With r2SCAN+SOC, we obtain for ZnPdCuSn (I-4m2) a density of states within about 0.2 eV of the Fermi energy of 0.271 states/eV per atom and a Fermi velocity averaged over the Fermi surface of 8.378 10⁵ m/s. Calculations on rhombohedral K2YTlI6 (R3) with PET-OMAD-S (machine-learned potential) yield a compression modulus of 11 GPa. With PET-OMAD-S (machine-learned potential), we obtain for rhombohedral Lu2YAlO6 (R-3) an elastic constant C44 of 57.40 GPa, a Poisson's ratio (Voigt–Reuss–Hill average) of 0.286, a polycrystalline longitudinal sound velocity of 5.452 km/s, a speed of sound (shear waves, polycrystal) of 2.985 km/s and a ΘD (elastic) of 427.7 K. Measurements on unstrained CdTe (F-43m) find a volume of 34.01 Å³/atom (diffraction). Calculations on zinc-blende CdTe (+2% uniaxial strain parallel to [001]) with MS2 yield a mean atomic volume of 34 Å3/atom. With r²SCAN, we obtain for Sr2TiZrO6 (C2/m) a mean atomic volume of 13 Å3/atom. With PBEsol, we obtain for tetragonal Nb3CrMo4 (P4/mmm) a compression modulus of 239 GPa. With LDA, we obtain for tetragonal Cd2HgSTe2 (I-4m2) (remark: without LO-TO splitting) a highest Γ-point phonon frequency of 258 1/cm. With MACE-MPA-0 (machine-learned potential), we obtain for BaCaAg2Sn2 (Imm2) a mean atomic volume of 28 Å3/atom. With SevenNet-0 (machine-learned potential), we obtain for rhombohedral HfZrWC2 (R3m) a compression modulus of 239 GPa. Calculations on rhombohedral ZrTe2 (R-3m) with HSE06+D3(BJ) yield a computed band-gap energy of 0.0 eV. With r²SCAN, we obtain for hexagonal SrNi2In3 (P6/mmm) a bulk resistivity × MFP, c direction of 9.768 10⁻¹⁶ Ω m². Calculations on trigonal SnIn4S7 (P-3m1) with rVV10 (remark: without LO-TO splitting) yield a highest Γ-point phonon frequency of 268 1/cm. With HSE06, we obtain for CaGa2As2O7 (R32) a computed band-gap energy of 5.3 eV. Calculations on PtLi3 (Pmmm) with LDA yield a mean atomic volume of 14 Å3/atom. Calculations on cubic HfAuIn (F-43m) with TASK yield a computed band-gap energy of 0.7 eV. Calculations on tetragonal BaTiN2 (I-42d) with r²SCAN yield a hole eff. mass (directional harmonic avg.) of 0.693 m0. With r²SCAN, we obtain for orthorhombic HZnOF (Pnma) (+3% shear deformation between [100] and [010]) (remark: without LO-TO splitting) a highest Γ-point phonon frequency of 3689 1/cm. With PET-OMAD-S (machine-learned potential), we obtain for trigonal TaNbSi2C4 (P3m1) (remark: without LO-TO splitting) a highest Γ-point phonon frequency of 797 1/cm. With HSE06+D3(BJ), we obtain for trigonal AsP (P-3m1) (under an applied pressure of 6 GPa) (remark: without LO-TO splitting) a highest Γ-point phonon frequency of 451 1/cm. Calculations on Cd3HgSn4S4 (Cm) with HSE06 yield a mean atomic volume of 26 Å3/atom. With SevenNet-0 (machine-learned potential), we obtain for tetragonal SrRh2B2N (I4/mmm) a compression modulus of 190 GPa. With HSE06, we obtain for tetragonal CaSn2S3 (I4/mmm) (+0.5% uniaxial strain parallel to [100]) an E_strained − E_unstrained of 0.150 meV/atom and a σ_uniaxial (tensile > 0) of 0.393 GPa. Calculations on rhombohedral InSbGeTe4 (R3m) ((0001)-plane biaxial strain: +2%, cell clamped out of plane) with HSEsol+SOC yield a computed band-gap energy of 0.5 eV. With r2SCAN+D3(BJ), we obtain for HgIn2TeSe3 (Cm) a formation energy per atom of -0.5 eV/atom. Calculations on SnSi5 (Imm2) (-4.5% uniaxial strain along [001], other dimensions held) with PBEsol yield a mean nearest-neighbour distance of 2.347 Å, a d_min(Sn–first shell) of 2.511 Å and a distance from Sn to its farthest first-shell neighbor of 2.552 Å. With PET-OMAD-S (machine-learned potential), we obtain for trigonal Cu2Ga3 (P-3m1) (uniaxial ε_[0001] = +2.25%, ε⊥ = 0) (remark: without LO-TO splitting) a highest Γ-point phonon frequency of 196 1/cm. With optB88-vdW, we obtain for tetragonal HfZr4TiN6 (P4mm) a computed band-gap energy of 0.0 eV. Calculations on tetragonal CaAgCuSi2 (I-4m2) (under an applied pressure of 4.5 GPa) with HISS yield a density of states within about 0.2 eV of the Fermi energy of 0.231 states/eV per atom. With r²SCAN, we obtain for CsNaMoCl6 (P312) (+2.4% biaxial strain in the (0001) plane) a lattice strain perpendicular to the (0001) planes of -2.700 %. With r²SCAN, we obtain for monoclinic Zn3SSeTe (Cm) (+2.25% shear deformation between [001] and [010]) an E_strained − E_unstrained of 1.505 meV/atom and a σ_shear of 0.916 GPa. Calculations on monoclinic Sr4Te2BrCl3 (Cm) with DD-r2SCANH yield a computed lowest direct bandgap of 4.870 eV. Calculations on monoclinic Li2TeI3Br3 (Cm) with MACE-MPA-0+D3(BJ) (machine-learned potential) yield a compression modulus of 13 GPa.